Computed values

Sr2Mg2HfScPd4 (space group C222, #21) | optPBE-vdW | average volume per atom: 23.3 A^3/atom
RbO3Cl (space group R3m, #160) | PBEsol | average volume per atom: 17.3 A^3/atom [experiment: volume = 17.51 Å³/atom (diffraction)]